Computed values

Q: What does r2SCAN+rVV10 give for distrontium cuprate (Immm)?
A: The theoretical smallest direct band-gap energy Eg,dir is 1.24 eV.
Measurements on it find a band gap of 1.5 eV (single-chain cuprate).

Task: estimate the HSEsol result for BaAl2GeSe6 (P1).
Answer: theoretical smallest direct band-gap energy Eg,dir 3.06 eV, theoretical density 4.68 g cm⁻³ and energy above the convex hull of competing phases 21 meV atom⁻¹

Task: estimate the r2SCAN+rVV10 result for Tl2CaO4 (Fd-3m).
Answer: theoretical smallest direct band-gap energy Eg,dir 1.19 eV

Task: estimate the HSE06 result for ScF3 (Pnma).
Answer: theoretical smallest direct band-gap energy Eg,dir 8.38 eV

Task: estimate the HSEsol result for CaCu2S2 (P-3m1).
Answer: theoretical smallest direct band-gap energy Eg,dir 2.43 eV, theoretical density 4.57 g cm⁻³ and energy above the convex hull of competing phases -30 meV atom⁻¹

Task: estimate the HSE06 result for Ba2WO5 (P4mm).
Answer: theoretical smallest direct band-gap energy Eg,dir 4.72 eV
In experiments on Ba2WO5 (Pnma), the band gap is 3.9 eV (powder, UV-vis diffuse reflectance).

Task: estimate the HSE06 result for Bi2Si2O5 (C2).
Answer: theoretical smallest direct band-gap energy Eg,dir 1.36 eV

Q: What does PBE give for Be2ScF7 (Cmmm)?
A: The theoretical smallest direct band-gap energy Eg,dir is 6.47 eV.

Task: estimate the HSE06 result for Cs2O (Pbcn).
Answer: theoretical smallest direct band-gap energy Eg,dir 2.68 eV
In experiments on Cs2O (R-3m), the smallest direct gap is 2.2 eV (powder, 4.2 K, optical absorption).

Task: estimate the r2SCANh result for Lu3TaO7 (P2_1/c).
Answer: theoretical smallest direct band-gap energy Eg,dir 5.03 eV, theoretical density 9.75 g cm⁻³ and energy above the convex hull of competing phases 2 meV atom⁻¹

Task: estimate the r2SCAN+U result for MnCrGeO6 (C2/m).
Answer: theoretical smallest direct band-gap energy Eg,dir 0.79 eV

Q: What does r2SCAN+U give for Na2MnF5 (P4/m)?
A: The theoretical smallest direct band-gap energy Eg,dir is 1.95 eV.

Task: estimate the HSE06 result for Na4CuAuBi2 (C2/m).
Answer: theoretical smallest direct band-gap energy Eg,dir 0.87 eV

Task: estimate the r2SCAN+U+rVV10 result for TlVCl3 (P6_3/mmc).
Answer: theoretical smallest direct band-gap energy Eg,dir 2.79 eV

Task: estimate the HSE06 result for CaBe2N2 (P-3m1).
Answer: theoretical smallest direct band-gap energy Eg,dir 4.23 eV

Task: estimate the HSE06 result for BaHfCl6 (P6_3/m).
Answer: theoretical smallest direct band-gap energy Eg,dir 5.41 eV

Task: estimate the r2SCAN result for NiFe2VO6 (C2).
Answer: theoretical smallest direct band-gap energy Eg,dir 0.61 eV

Task: estimate the HSE06 result for RbKIn2Se4 (P4/mcc).
Answer: theoretical smallest direct band-gap energy Eg,dir 2.72 eV

Task: estimate the r2SCAN+rVV10 result for Co2Mn2O5(OH)3 (Pm).
Answer: theoretical smallest direct band-gap energy Eg,dir 0.82 eV

Task: estimate the HSE06 result for GeSbI2 (P3m1).
Answer: theoretical smallest direct band-gap energy Eg,dir 0.69 eV

Task: estimate the HSE06 result for Lu3(PO4)F6 (C222).
Answer: theoretical smallest direct band-gap energy Eg,dir 7.48 eV

Q: What does PBE give for B8O9S3 (P1)?
A: The theoretical smallest direct band-gap energy Eg,dir is 4.69 eV.

Q: What does HSE06 give for SnClF3 (P4/nmm)?
A: The theoretical smallest direct band-gap energy Eg,dir is 3.95 eV.

Task: estimate the r2SCAN result for KU2O6 (P4/nmm).
Answer: theoretical smallest direct band-gap energy Eg,dir 0.54 eV